DFT results

According to PBEsol, CsInSn$_{2}$Te$_{6}$ (P1) has an atomic volume of 38.2 Å³ per atom.
According to PBE, Rb$_{2}$PdP$_{2}$ (Cmcm) has a calculated density of 3.77 g/cm3, an energy above the convex hull of competing phases of -122 meV atom⁻¹ and an E$_{coh}$ of 2.97 eV/atom.
According to r2SCAN+rVV10, Rb$_{3}$FeO$_{3}$ (C2/m) has a formation energy of -1.62 eV/atom.
According to r2SCAN, TlTaF6 (R-3) has a calculated density of 5.32 g/cm3 and an E$_{coh}$ of 5.10 eV/atom.
According to PBE, Rb$_{4}$KMnS$_{4}$ (C2/c) has an atomic volume of 35.5 Å³ per atom.
Measurements on NaI (Fm-3m) find a bulk modulus of 16.1 GPa (295 K, average of room-temperature measurements in Landolt-Börnstein). At the PBE level, NaI (P6$_{3}$/mmc) shows a compression modulus of 12 GPa.
In experiments on Li2MgSnSe4 (orthorhombic diamond-like, Pmn21), the band gap is 2.62 eV (powder, 300 K, UV-vis-NIR diffuse reflectance). According to HSE06, Li$_{2}$MgSnSe$_{4}$ (P2/m) has a calculated direct gap E$_{g}$^dir of 0.84 eV.
According to r2SCAN+rVV10, cubic RbPbF$_{3}$ has a magnetization M of 0.00 Bohr magnetons per atom.
At the r2SCAN level, TaRh2Zn (Fm-3m) shows a center of gravity of the occupied Rh d-projected DOS of -3.60 eV.
According to HSE06, HgCr2Se4 (Fd-3m) has a formation energy of -0.74 eV/atom.
In experiments on Cu2S (chalcocite, P21/c), the band gap is 1.2 eV (direct). According to HSE06, Cu$_{2}$S (P4/nmm) has a calculated bandgap energy of 0.39 eV.
Measurements on CsYZnSe3 (Cmcm) find a band gap of 2.29 eV (orthorhombic, single crystal, (001) face). According to HSE06, CsYZnSe$_{3}$ (Cmcm) has a calculated bandgap energy of 3.11 eV.
At the PBE level, Fe$_{3}$Co$_{4}$B (Cmcm) shows a magnetization M of 1.67 Bohr magnetons per atom.
According to a learned potential, on a structure that the potential relaxed and DFT didn't, LiCoSbO$_{4}$ (P31m) has a MLIP-relaxed volume (no DFT relaxation) of 12.00 Å³ per atom, a MLIP formation energy (MLIP-relaxed structure, no DFT relaxation) of -1.594 eV/atom and a MLIP energy above competing phases (MLIP-relaxed structure, no DFT relaxation) of 175 meV atom⁻¹.
At the r2SCAN+U+rVV10 level, Ca2MnSbO6 (P21/c) shows a calculated direct gap E$_{g}$^dir of 1.35 eV.
According to PBE, AgBaLaTe$_{3}$ (Cmcm) has a magnetization M of 0.00 Bohr magnetons per atom.
At the r2SCAN level, Ba$_{3}$Ti$_{3}$O$_{8}$ (P$\bar{3}$m1) shows a site magnetic moment (max.) of 1.04 μ_B, a net magnetization of 0.00 T and an energy gain of the FM state over the most stable alternative spin configuration of -20 meV per magnetic atom.
At the r2SCAN level, Mn2BeB2 (Immm) shows an atomic volume of 8.0 Å³ per atom.
According to r2SCAN, CsAlTiO4 (R-3m) has a formation energy of -3.02 eV/atom.
According to r2SCAN+rVV10, ordered Rb$_{0.5}$K$_{0.5}$GeCl$_{3}$ (Pm) has a calculated density of 2.80 g/cm3, an energy above the convex hull of competing phases of 1 meV atom⁻¹ and an E$_{coh}$ of 3.33 eV/atom.
At the r2SCAN+U level, Cu3CrF12 (P21/m) shows an atomic volume of 11.8 Å³ per atom.
According to r2SCAN, GaGeTe (R$\bar{3}$m) has an ion-clamped dielectric constant (r²SCAN) of 9.92.
According to r2SCAN, UN$_{2}$ (I4$_{1}$/acd) has a formation energy of -1.56 eV/atom.
Measurements on NaIO3 (Pnma) find a formation enthalpy of -481.8 kJ/mol, or -0.9987 eV/atom (298.15 K, National Bureau of Standards evaluation of thermochemical measurements). At the r2SCAN+rVV10 level, NaIO$_{3}$ (Cc) shows a formation energy of -0.97 eV/atom.